Within r2SCAN+rVV10, PtInTe4 [P2/m] is found to have a net magnetic moment of 0.0 μB per atom.
Within r2SCAN+rVV10, the neutral Te vacancy in Tm2SbTe3 [P-4m2] (remark: 4f moments left out) is found to have a change of the net moment by a vacancy of 0.00 μB.
Within r2SCAN+rVV10, CaAs2O6 [P-31m] is found to have a density of 4.64 g/cm³, an energy above competing phases of -84 meV/atom and a cohesive energy of 4.82 eV/atom.
Within r2SCAN, Zr2Ni3Pd3 [P3m1] is found to have a formation energy of -0.6 eV per atom.
Ni8Pt19Ag8Be [P-3m1] was studied in r2SCAN (remark: the magnetic order is undecided), where its largest atomic moment equals 1.14 μB, its magnetisation equals 0.00 T, its size of the spin polarisation at Fermi level equals 0.00 % and its lead of parallel spins over the best other order equals -2 meV per magnetic atom.
Within r2SCAN, Ti3ReNiCu3 [P4mm] is found to have a volume of 13 Å³ per atom.
Within r2SCAN, K3AuO2 [C2/c] is found to have a density of 4.19 g/cm³ and a cohesive energy of 3.08 eV/atom.
CsSc4Ir12Zn2Sn2 [P4/mmm] was studied in r2SCAN, where its bulk modulus equals 95 GPa.
The (130) surface of CdZn2Sn3N6 [Pc] was studied in r2SCAN+rVV10 (remark: may be polar), where its surface energy equals 1.7 J/m².
Li4Ta4O9 [P-31m] was studied in r2SCAN, where its net magnetic moment equals 0.0 μB per atom.
In experiments on Gd2S3 (Pnma), the volume is 22.06 Å³/atom (293 K, diffraction). α-Gd2S3 was studied in r2SCAN, where its volume equals 22 Å³ per atom.
Within r2SCAN+rVV10, Cu3Se2S [P63/mmc] is found to have a density of 5.73 g/cm³, an energy above competing phases of -4 meV/atom, a cohesive energy of 3.70 eV/atom and a states at Fermi level of 0.30 per eV per atom.
Within r2SCAN, a (2 1 1) slab of Co8ZnAl7 [Pm-3m] is found to have a surface energy of 2.7 J/m².
MoPo2O7 [Pmn21] was studied in HSE06, where its calculated least direct gap equals 4.48 eV and its calculated band gap with spin-orbit coupling equals 3.77 eV.
Sr3Cu2O6 [I4/mmm] was studied in r2SCAN, where its largest atomic moment equals 0.68 μB, its magnetisation equals 0.00 T, its size of the spin polarisation at Fermi level equals 0.00 % and its lead of parallel spins over the best other order equals -39 meV per magnetic atom.
Within r2SCAN+rVV10, Laves phase KBi2 is found to have a density of 7.16 g/cm³, an energy above competing phases of -40 meV/atom, a cohesive energy of 2.35 eV/atom and a states at Fermi level of 0.38 per eV per atom.
NaPt [R-3m] was studied in r2SCAN, where its shear modulus equals 41 GPa and its Young's modulus equals 109 GPa.
Within r2SCAN, LiTaIr2 [Fm-3m] is found to have a density of 16.62 g/cm³, an energy above competing phases of -134 meV/atom, a cohesive energy of 6.62 eV/atom and a states at Fermi level of 0.05 per eV per atom.
Within r2SCAN, a (1 1 0) slab of Pd5Cu4Be9 [P4/mmm] (remark: on the PdBe side of (110), next to Be and Pd) is found to have an energy of H2's fragments side by side in r2SCAN of -0.73 eV.
Within r2SCAN, PtHf7V8W4O48 [P1] is found to have a bulk modulus of 42 GPa.
Within r2SCAN+rVV10, Li4Sb [I4/m] is found to have a formation energy of -0.5 eV per atom.
As measured, NiGa (Pm-3m) has a volume of 12.09 Å³/atom (diffraction). NiGa [P6/mmm] was studied in r2SCAN, where its volume equals 14 Å³ per atom.
HfSiTe [P4/nmm] was studied in r2SCAN, where its bulk modulus equals 41 GPa.
When Li3Ni2SbO6 (C2/m) is measured, the volume is 9.40 Å³/atom (298 K, diffraction). Within r2SCAN+U, Li3Ni2SbO6 [Fddd] is found to have a volume of 9 Å³ per atom.
Within r2SCAN+rVV10, a (10-11) slab of BaSn2Bi [R-3m] is found to have a surface energy of 0.5 J/m².
Mn4Rh3Te4 [I-42m] was studied in r2SCAN (remark: another defect is cheaper), where its energy of the cheapest swap of two unlike atoms equals 1.81 eV.
RhBi2 [P31m] was studied in r2SCAN+rVV10, where its net magnetic moment equals 0.0 μB per atom.
As measured, MoO3 (Pnma) has a formation enthalpy of -756 kJ/mol (298 K). MoO3 [Cmcm] was studied in HSE06, where its formation energy equals -1.9 eV per atom.
CsSc3Zr4N8 [R-3m] was studied in r2SCAN+rVV10, where its formation energy equals -1.9 eV per atom.
Cd3MoN4 [I-42m] was studied in HSE06, where its calculated band gap equals 2.2 eV.
A (4 0 -1) slab of CdBe3S4 [P21] was studied in r2SCAN+rVV10, where its surface energy equals 0.7 J/m².
Hf2Si3As [Amm2] was studied in r2SCAN, where its density equals 8.45 g/cm³, its energy above competing phases equals 178 meV/atom, its cohesive energy equals 5.42 eV/atom and its states at Fermi level equals 0.44 per eV per atom.